{"formula": "RuAl2", "sg": "I4/mmm", "xc": "r2SCAN meta-GGA", "magnetic moment [μB/atom]": 0.00}
{"formula": "beta-NaFeO2-type MgSiN2", "lab value": "shear modulus 113 GPa (powder), Young's modulus 281 GPa (ceramic)", "xc": "r2SCAN+rVV10", "shear modulus [GPa]": 113, "Young's modulus [GPa]": 283}